DFT results

Ba2SbTe2F3 (space group Pmn21), no spin by rev-vdW-DF2 → formation energy per atom -2.51 eV/atom
LiAlH4 (space group I-4) by r2SCAN (remark: without LO-TO splitting) → ω_max(Γ) 1898 cm^-1; vs experiment: LiAlH4 (alpha, monoclinic, P21/c): highest zone-centre phonon 1829 cm⁻¹ (powder, 300 K, Raman spectroscopy)